Calculated properties

r2SCAN with the gap of HSE06, with independent particles predicts that Zn₂Sn₃O₈ (zinc tin oxide) (P4₃32) has a highest principal long-wave refractive index of 1.91 and an energy of the single oscillator that stands for its dispersion of 9.0 eV.
TASK predicts that AgCdF₃ (silver cadmium fluoride) (R3c) has a calculated excess of the least direct gap over the band gap in TASK of 0.00 eV.
HSE06, on the structure from r2SCAN+U, of the electrons alone, at long wavelengths predicts that Na₂CoGeO₄ (Pmn2₁) has a birefringence of 0.108 and a refractive index of 1.676.
r²SCAN gives the (01-15) face of La-Mg-Ni compound LaMg₂Ni₉ (R-3m) a surface energy of 1.78 J/m2.
r2SCAN+rVV10 predicts that the Th-Cu-Sn compound Th₂Cu₂Sn (P4/mbm) has a density of 10.51 g/cm³, an energy above competing phases of 13 meV/atom, a cohesive energy of 5.27 eV/atom and a states at Fermi level of 0.76 per eV per atom.
r2SCAN+rVV10 predicts that the (041) face of CsLaZnTe₃ (cesium lanthanum zinc telluride) (Cmcm) has a surface energy of 0.37 J/m2.
TASK gives CuGa₂AsTe₂ (I-4m2) a calculated band gap of 0.74 eV.
r²SCAN gives NbNiGe₂ (niobium nickel germanide) (P4/nmm) a density of 8.31 g/cm³, an energy above competing phases of 23 meV/atom, a cohesive energy of 5.08 eV/atom and a states at Fermi level of 0.38 per eV per atom.
r²SCAN gives Ti₂Sn₃O₁₀ (titanium tin oxide) (Cmmm) a density of 5.93 g/cm³, an energy above competing phases of 25 meV/atom and a cohesive energy of 5.60 eV/atom.
Boltzmann equation in r2SCAN predicts that Tl₂MgSiTe₄ (I-42m) has a mean width of the phonons, as a share of their frequency, at 300 K by the Boltzmann equation in r2SCAN of 17.94 %.
r2SCAN+rVV10 predicts that NbSbO₄ (Pbcn) has a volume of 13.7 Å³/atom. As measured, NbSbO4 (Pna21) has a volume of 13.47 Å³/atom (diffraction).
r2SCAN+U gives SrBiFeTiO₆ (R3) a calculated band gap of 2.71 eV.
r²SCAN gives the Ag-Zn-In compound Ag₃ZnIn (P-1) a phonon-limited resistivity at 300 K along the best direction in r2SCAN of 7.64 μΩ cm.
r2SCAN+U gives MgFeTi(PO₄)₃ (R3c) a density of 3.17 g/cm³ and an energy above competing phases of 3 meV/atom.
anisotropic Eliashberg theory in r2SCAN predicts that CsCl-type ZrRu has a superconducting temperature by anisotropic Eliashberg theory in r2SCAN, with any correction for spin-orbit coupling of 0.0 K.
HSE06 fit to orders predicts that MgFeCrO4 (Imma) (transition: either) has a Curie-Weiss temperature by the fit to orders in HSE06 of -126 K.
GGA-PBEsol gives HfTaN (hafnium tantalum nitride) (P3m1) a net magnetic moment of 0.00 μB/atom.
r2SCAN+rVV10 predicts that Cu₂ZnIn₂S₅ (copper zinc indium sulfide) (Cm) has a bulk modulus of 77 GPa.
r²SCAN gives Sc₄O₅ (scandium oxide) (I4/m) a phonon-limited resistivity at 300 K along the best direction in r2SCAN, with any correction for spin-orbit coupling of 21.37 μΩ cm.
r²SCAN predicts that the Sc-Zn-Ga compound Sc₂Zn₃Ga₃ (Pmmm) has a volume of 16.5 Å³/atom.
r2SCAN+rVV10 gives the (010) face of As₂S₃O₁₂ (P2₁/c) a surface energy of 0.23 J/m2.
r²SCAN gives the (20-1) face of Cs₃GeTe₃ (C2/c) (remark: perhaps lowered by a distortion) a surface energy of 0.22 J/m2.
r2SCAN+rVV10 predicts that RbSF5 (Pnma) has a bulk modulus of 20 GPa.
r²SCAN gives HgZn₃Te₄ (mercury zinc telluride) (I-42m) (temperature: 300) a lattice thermal conductivity along c at 300 K by the Boltzmann equation in r2SCAN of 2.61 W/(m K) and a rise in the lattice thermal conductivity in r2SCAN at 300 K with one isotope of each element of 1.4 %.
r²SCAN predicts that Sc₈As₄S₃ (R-3m) has a formation energy of -1.69 eV/atom.
r²SCAN predicts that the Mg-Pt-Be compound MgPt₅Be₄ (P4/mmm) has a density of 14.14 g/cm³, an energy above competing phases of -5 meV/atom, a cohesive energy of 5.35 eV/atom and a states at Fermi level of 0.13 per eV per atom.
r²SCAN predicts that the Sr-Ga compound Sr₅Ga₂ (C2/c) has a formation energy of -0.28 eV/atom.
r²SCAN gives the (105) face of Sm-Ir-Tl compound Sm₅Ir₂Tl (I4/mcm) a surface energy of 0.97 J/m2.
Meep, on r2SCAN+U with the gap of HSE06 predicts that Sr2NiWO6 (I4/m) has a wire-grid extinction ratio at 193 nm of 20.7 dB and a wire-grid transmittance at 193 nm of 27 %.
Boltzmann equation in r2SCAN+rVV10 predicts that ScTe2 (P-3m1) (temperature: 300) has a mean width of the phonons, as a share of their frequency, at 300 K by the Boltzmann equation in r2SCAN of 0.96 % and a share of the lattice thermal conductivity that is tunnelling between modes at 300 K by the Boltzmann equation in r2SCAN of 0.50 %.
HSE predicts that orthorhombic GeS (Pnma) has a calculated least direct gap of 1.71 eV. Measurements on GeS (Pnma) find a smallest direct gap of 1.7 eV (single crystal, 20 K, photoreflectance).
r²SCAN gives Tb₂MgS₄ (terbium magnesium sulfide) (I-42d) a volume of 20.6 Å³/atom.